DFT results

[r2SCAN+D3(BJ)] ZrSiC2 in No. 186 (remark: doubtful): mean high-frequency relative permittivity = 12.27, orientationally averaged refractive index in the long-wavelength limit = 3.503
[MACE-MPA-0 (machine-learned potential)] NaLiTaNbO6 in No. 146: G_VRH = 56.17 GPa, E_VRH = 139.7 GPa, elastic tensor component C11 = 171.0 GPa, elastic tensor component C12 = 39.89 GPa, elastic tensor component C13 = 52.09 GPa, elastic tensor component C33 = 190.1 GPa
[rigid-ion Morse (force field)] GeTi2O6 in No. 5 (remark: doubtful): min. optical phonon freq. at Γ (imag. as negative) = 14.01 1/cm
[GW (G₀W₀@PBEsol)] Be2C in Fm-3m, -1.5% uniaxial strain along [111]: calculated lowest direct bandgap = 5.173 eV
[rVV10] WSn2S6 (tungsten tin sulfide) in No. 164: calculated band gap Eg = 0.00 eV
[PET-OMAD-S (machine-learned potential)] CuO (copper oxide) in No. 131: atomic volume = 10.7 Å³ per atom; vs experimental value: CuO (C2/c): volume 10.11 Å³/atom (diffraction)
[MACE-MPA-0 (machine-learned potential)] Hf2SiN4 in No. 227: aggregate compressional wave velocity VP = 7.108 km/s, transverse elastic wave velocity in the polycrystal = 4.059 km/s, Debye temperature (elastic) = 594.1 K
[PBEsol] RbZrFeAs2 in I-4m2, spins ferromagnetic: total magnetic moment per atom = 0.60 μB/atom